Simulation summary

Co1 Mn1 Si1 (Pnma) / MACE-MPA-0 (machine-learned potential) / atomic volume 12.0 Å³ per atom [observed: volume 12.34 Å³/atom (diffraction)]
Ge1 In1 Mo1 S8 Y1 (I-4m2) / DFT (PBEsol) (remark: doubtful) / electronic DOS in a window of about ±0.4 eV centered on the Fermi energy 0.265 states/eV per atom
Li2 Nb1 O6 Ta1 (C2) / HSE06 hybrid DFT / calculated energy band gap 5.36 eV
As4 B2 Ga3 Sb1 (R3m), (11-20) surface plane, 5.8 Å film / AM05 (remark: doubtful: it includes the strain energy of another functional's geometry) / surface energy per unit area 0.40 J/m^2
Pd1 Pt1 Te4 (P2<sub>1</sub>/c), (001) surface plane, 13.3 Å film / r²SCAN+rVV10 / E<sub>vac</sub> − E<sub>F</sub> 4.66 eV
HfPtS2Se2 (Pm), Br substituting for Se (next to 2 Hf and 1 Pt), 1 in 8 / LAK (remark: doubtful) / total spin magnetic moment of the cell 0.334 Bohr magnetons / maximum local spin moment 0.151 Bohr magnetons
Mo (Im-3m), (001) surface, 6.3 Å film / DFT (PBEsol) / electronic DOS in a window of about ±0.2 eV centered on the Fermi energy 1.297 states/eV per atom
As1 Ga2 P1 (P3m1), neutral As interstitial, 36-atom cell / DFT (PBEsol) / maximum atomic displacement in the host lattice 1.236 Å